ordered Rb₀.₅Na₀.₅ZnAs (space group P3̄m1) was studied in PBEsol+D3, where its E_f equals -0.39 eV/atom.
Within DFT (PBEsol), CuAu-type CuInS₂ (+0.5% biaxial strain in the (001) plane) (remark: without LO-TO splitting) is found to have a highest-frequency Γ mode without LO–TO splitting of 302 cm-1. When unstrained CuInS2 (I-42d) is measured, the highest zone-centre phonon is 328 cm⁻¹ (infrared spectroscopy).
Ag3 O4 Sb1 (space group P4̄3n) (+2% uniaxial strain along [110]) was studied in r2SCAN meta-GGA, where its theoretical density equals 6.844 g/cm³, its mean nearest-neighbor separation equals 2.059 Å, its shortest Sb nearest-neighbour distance equals 1.893 Å, its maximum distance from Sb to its first-shell neighbors equals 1.902 Å and its average strain perpendicular to the loading direction equals -0.866 %.
ordered ZrCu₂Si₁.₅Ge₀.₅ (space group Amm2) was studied in DFT (PBEsol) (remark: doubtful: it relaxed to a cell whose proportions differ from the given one's by over 8%), where its E_f equals -0.50 eV/atom.
Within r2SCAN meta-GGA, BaVN3 (space group Cmcm) is found to have a lattice constant a of 4.229 Å, a lattice parameter b of 12.79 Å, a lattice constant c of 5.774 Å, a theoretical density of 4.900 g/cm³, a mean nearest-neighbor separation of 1.827 Å and a shortest Ba nearest-neighbour distance of 2.852 Å.
Mg4GeSe5 (space group I4/m) was studied in TPSS, where its average volume per atom equals 21.1 A^3/atom.
ordered In₀.₅Ga₀.₅S₀.₅Se₀.₅ (space group P6₃mc) (+2.25% shear strain between [1-100] and [0001]) was studied in HSE06+D3, where its calculated E_g (direct) equals 1.651 eV, its E_strained − E_unstrained equals -0.331 meV per atom and its shear stress σ_s equals 0.092 GPa.
the titanium molybdenum nitride TiMoN (space group Pmn2₁) was studied in DFT (PBEsol) (remark: without LO-TO splitting), where its highest-frequency Γ mode without LO–TO splitting equals 614 cm-1.
the sodium nickel oxide Na₂NiO₂ (space group R3̄m) was studied in r2SCAN+rVV10 (remark: doubtful: it includes the strain energy of another functional's geometry), where its E_f equals -1.16 eV/atom.
Within DFT (PBEsol), La3YO6 (space group P3m1) is found to have an average volume per atom of 15.3 A^3/atom.
Within HSE06 hybrid DFT, MgZn3O4 (space group I4/mmm) is found to have an onset energy of strong light absorption (abs. coeff. 10/μm) of 4.721 eV, a R(589 nm) of 10.75 %, a n at 589 nm of 1.976, an extinction coefficient at 589 nm of 0.000, a n at 193 nm of 2.252 and an extinction coefficient at 193 nm of 0.486.
K2 O8 Pb1 Se2 (space group R3̄m) (-1.6% biaxial strain in the (11-20) plane) was studied in r2SCAN meta-GGA, where its average volume per atom equals 15.0 A^3/atom.